Calculated properties

Crystal & Space group & System & Theory & Remark & Result & experiment \\
\hline
paraelectric SbSI & Pnma, no. 62 & neutral sulfur vacancy (VS), 24-atom cell, from the pure elements & r2SCAN+rVV10 & doubtful: it includes the strain energy of another functional's geometry & formation energy 1.59 eV & - \\
layered hexagonal AlN & P63/mmc & (10-10) surface, 14.3 Å film & GGA-PBE & - & electron affinity 2.67 eV & AlN (P63mc): electron affinity = 1.9 eV \\
orthorhombic TiTaSi4 & Amm2, no. 38 & (010) surface plane, 3.5 Å film & GGA-PBEsol & - & mean distance to the nearest neighbour 2.476 Å; distance between the film's outermost nuclei 3.226 Å; shortest distance between two atoms 2.376 Å & - \\
monoclinic VNbSe4 & P2_1/c, no. 14 & - & r2SCAN meta-GGA & - & density of states within about 0.4 eV of the Fermi level 0.401 states/eV per atom; spin polarisation near the Fermi level 60.80 %; largest spin moment on one atom 1.653 μB & - \\
tetragonal K2PdCl4 & P4/mmm, no. 123 & - & GGA-PBEsol & - & calculated band gap 1.50 eV & optical gap = 1.83 eV (single crystal, 8 K, optical absorption) \\
rhombohedral ordered Hf0.5Ti0.5C & R-3m, no. 166 & - & DFT-LDA & - & density of states within about 0.2 eV of the Fermi level 0.149 states/eV per atom & - \\
monoclinic Li2TaNbO6 & C2, no. 5 & - & SevenNet-0 (machine-learned potential) & doubtful: the cell and its end members may not have kept one structure & energy of mixing from LiNbO3 and LiTaO3 in the C2/m structure 1.081 meV/atom & - \\
alpha-cristobalite SiO2 & P43212 & (100) surface, 7.5 Å film & GGA-PBEsol & - & surface energy 0.48 J/m² & SiO2 (phase not stated): mean surface energy = 0.287 J/m² (surface free energy in vacuo) \\